Calculations on 6H-zinc sulphide ((10-10) biaxial strain, ε = +1%) with hybrid DFT (HSE06) yield an atomic volume of 20.2 Å^3/atom. Measurements on unstrained ZnS (16-layer polytype, P63mc) find a volume of 19.78 Å³/atom (diffraction).

Calculations on Ca4O12TiZr3 (space group P4/mmm) (at a pressure of 2 GPa) with PET-OMAD-S (machine-learned potential) yield an atomic volume of 13.0 Å^3/atom.

Calculations on ordered Mn8Sn0.5Ge0.5 (space group C2/m) (+3.6% [010] uniaxial strain) with DFT (r2SCAN) yield a lattice parameter a of 8.301 Å, a b-axis lattice constant of 7.828 Å, a unit-cell parameter c of 6.901 Å, a mass per unit volume of 8.707 g/cm³, a mean NN distance of 2.328 Å and a d_min(Ge–first shell) of 2.553 Å.

Calculations on CdMg4O6Zn (space group C2) with LDA+U yield a calculated min. direct gap of 2.582 eV.

With DFT (LDA), we obtain for Au3B2Y (space group P6/mmm) (remark: doubtful: it includes the strain energy of another functional's geometry) a formation energy per atom of 0.10 eV/atom.

With DFT (r2SCAN), we obtain for BaLa2O2 (space group I4/mmm) (+3% biaxial strain in the (110) plane) (remark: doubtful: the average over energy may be far from the value at the Fermi level itself, and can even change the other way) a D(E) averaged from about 0.2 eV below to about 0.2 eV above E_F of 0.872 states/eV per atom.

Calculations on PbCd3S2Se2 (space group R3m) with hybrid DFT (HSE06) yield a formation energy per atom of -0.63 eV/atom.

Calculations on Ba2S6SnTi (space group P4mm) ((001) biaxial strain, ε = -1.6%) with DFT (r2SCAN) yield an atomic volume of 25.8 Å^3/atom.

Calculations on BHf5Sn3 (space group P63/mcm) with SevenNet-0 (machine-learned potential) yield a bulk modulus of 117 GPa.

Calculations on As3Ir2N (space group P21) (keeping the Ir2P3N lattice) with DFT (r2SCAN) (remark: doubtful: the result may have an error that comes from the set-up or the analysis) yield a mean first-shell distance at the As site of 2.235 Å.

With PET-OMat-S (machine-learned potential), we obtain for AlCuIr2 (space group P4/mmm) a wavenumber of the lowest-lying optical phonon at the Brillouin zone centre (negative if imaginary) of 71.92 cm-1.

Calculations on Al3Ru4Ti (space group Cmcm) with BEEF-vdW (remark: doubtful: it includes the strain energy of another functional's geometry) yield a formation energy per atom of -0.73 eV/atom.

With MACE-MPA-0 (machine-learned potential), we obtain for LaNi2SiN (space group Cmcm) a shear modulus (VRH average) of 50.33 GPa, a modulus of elasticity (Hill average) of 131.2 GPa, a polycrystalline Poisson's ratio ν (Hill average) of 0.303, a longitudinal acoustic velocity (polycrystalline average) of 5.024 km s⁻¹, a transverse wave speed c_T in a polycrystalline solid of 2.669 km s⁻¹ and a Debye temperature derived from elastic moduli of 368.2 K.

With DFT (r2SCAN), we obtain for Mn3Pt5 (space group P4/mmm) (remark: not the ground state) an atomic volume of 15.0 Å^3/atom.

With HSE12, we obtain for Au7Co (space group Fm-3m) (remark: not the ground state) an atomic volume of 17.1 Å^3/atom.

Calculations on CdI2-type silicon disulfide with DFT (LDA) yield a median of the energy distribution of optical transitions of 6.050 eV and a structural energy difference relative to the I4/mcm form of -19.16 meV per atom.

With DFT (r2SCAN), we obtain for Ti2Sb2TeSe (space group Imm2) (at 0.5 GPa) a D(E) averaged from about 0.2 eV below to about 0.2 eV above E_F of 0.197 states/eV per atom.

Calculations on MnFe3 (space group R-3m) with PET-OMat-S (machine-learned potential) yield a shear modulus (VRH average) of 82.17 GPa, a modulus of elasticity (Hill average) of 212.3 GPa, a c11 of 300.7 GPa, a c12 of 113.7 GPa, a c13 of 98.19 GPa and a c33 of 309.5 GPa.

Calculations on CoRh4Ni2Cu (space group P4mm) with DFT (PBEsol) yield a transverse wave speed c_T in a polycrystalline solid of 3.173 km s⁻¹ and a Debye temperature derived from elastic moduli of 458.8 K.

Calculations on Nb5Te2 (space group I4/mmm) with PBEsol+DMFT yield a maximum dynamically screened moment of a d shell in the paramagnetic state of 0.103 μ_B, a max. d-shell μ_inst of 1.753 μ_B and a QP mass enhancement of 1.107.

With LC-ωPBE, we obtain for calcium ferrite-type CaAl2O4 (at a pressure of 12 GPa) a calculated min. direct gap of 12.69 eV.

With rVV10, we obtain for B4CCl6O (space group R3m) (at a pressure of 1.5 GPa) (remark: doubtful) a hole eff. mass (directional harmonic avg.) of 5.349 m₀.

With DFT (PBEsol), we obtain for indium vanadate-V ((001) biaxial strain, ε_∥ = +2.4%, ε_⊥ = 0) an effective mass of electrons of 1.85 m₀.

With DFT (r2SCAN), we obtain for Cr3IrN (space group Pm-3m) (remark: doubtful) a formation energy per atom of -0.16 eV/atom.

With DFT (PBEsol), we obtain for MnPd5Si (space group P4/mmm) ((001) biaxial strain, ε_∥ = +3.6%, ε_⊥ = 0) a D(E) averaged from about 0.2 eV below to about 0.2 eV above E_F of 0.356 states/eV per atom, a degree of spin polarisation around E_F of 15.30 %, a largest local spin magnetic moment μ_spin of 3.917 μ_B, a magnetocrystalline anisotropy per atom (positive favours an easy axis over an easy plane) of -0.030 meV per atom, a magneto-crystalline anisotropy energy (MAE) per volume (positive values favour an easy axis) of -0.303 MJ/m³ and a m_L (most magnetic element) of 0.014 μ_B.

Calculations on Al3Fe2 (space group I4/mmm) with DFT (r2SCAN) yield an atomic volume of 12.1 Å^3/atom.

Calculations on Ni6Pd (space group C2/m) with EAM (force field) yield a bulk modulus of 167 GPa.

Calculations on PdSi3P4 (space group I-42m) with hybrid DFT (HSE06) yield a calculated min. direct gap of 1.261 eV.

Calculations on Na2Ta2Se3S (space group P3m1) with DFT (PBEsol) yield an effective mass of electrons of 0.46 m₀.

With DFT (r2SCAN), we obtain for Co4PtPd2Ni3 (space group P4mm) a net magnetization of 1.09 Bohr magnetons per atom.

Calculations on C2H6Br5SeTa (space group Cmc21) (at a pressure of 2 GPa) with r2SCAN+D3(BJ) yield a lattice parameter a of 8.181 Å, a b-axis lattice constant of 11.73 Å, a unit-cell parameter c of 10.97 Å, a mass per unit volume of 4.352 g/cm³, a mean NN distance of 1.691 Å and a d_min(C–first shell) of 1.084 Å.

Calculations on B2Ru3Yb (space group P6/mmm) with DFT (r2SCAN) (remark: 4f levels left out) yield a calculated band-gap energy of 0.00 eV.